Calculated properties

Q: What does PBEsol give for IrPdGe (Pm)?
A: The volume per atom is 14.8 A^3/atom.

Task: estimate the PET-OMat-S+D3(BJ) (machine-learned potential) result for B3 aluminum arsenide.
Answer: volume per atom 22.8 A^3/atom
In experiments on AlAs (F-43m), the volume is 22.67 Å³/atom (diffraction).

Task: estimate the PBEsol result for zinc blende cadmium telluride.
Answer: volume per atom 34.2 A^3/atom
In experiments on it, the volume is 34.01 Å³/atom (diffraction).

Q: What does EAM (force field) give for Al<sub>6</sub>Ni (R-3m)?
A: The volume per atom is 15.2 A^3/atom.

Task: estimate the PET-OMat-S (machine-learned potential) result for Cu<sub>4</sub>Co (C2/m).
Answer: volume per atom 11.6 A^3/atom

Task: estimate the MACE-MPA-0+D3(BJ) (machine-learned potential) result for PtHfSSe<sub>3</sub> (Pm).
Answer: volume per atom 21.7 A^3/atom

Q: What does PBE give for RuIr (P-6m2)?
A: The volume per atom is 14.1 A^3/atom.

Task: estimate the SevenNet-0 (machine-learned potential) result for PZT 50/50 (P4/mmm).
Answer: volume per atom 13.7 A^3/atom

Q: What does PBEsol give for LaYScTl9 (P3m1)?
A: The volume per atom is 25.8 A^3/atom.

Q: What does rev-vdW-DF2 give for Ge<sub>4</sub>SeS<sub>3</sub> (R3m)?
A: The volume per atom is 21.4 A^3/atom.

Q: What does PET-OMat-S (machine-learned potential) give for Li (Fm-3m)?
A: The volume per atom is 20.1 A^3/atom.
When Li (Fm-3m) is measured, the volume is 21.35 Å³/atom (diffraction).

Q: What does PET-OMat-S (machine-learned potential) give for Fe<sub>3</sub>Mn<sub>3</sub>HfSi<sub>4</sub>Ge<sub>2</sub> (P1) (remark: not the ground state)?
A: The volume per atom is 13.0 A^3/atom.

Q: What does PBEsol+D3 give for Al<sub>4</sub>As<sub>3</sub>P (P-43m)?
A: The volume per atom is 22.3 A^3/atom.

Task: estimate the MACE-MPA-0 (machine-learned potential) result for AgAl<sub>3</sub> (Pm-3m).
Answer: volume per atom 16.7 A^3/atom

Q: What does PET-OMat-S (machine-learned potential) give for Sn<sub>5</sub>Si<sub>3</sub>Ge<sub>2</sub> (R3m)?
A: The volume per atom is 28.8 A^3/atom.

Task: estimate the EAM (force field) result for AlCuNi (P3m1) (remark: doubtful: it relaxed to a cell whose proportions differ from the given one's by over 8%).
Answer: volume per atom 13.1 A^3/atom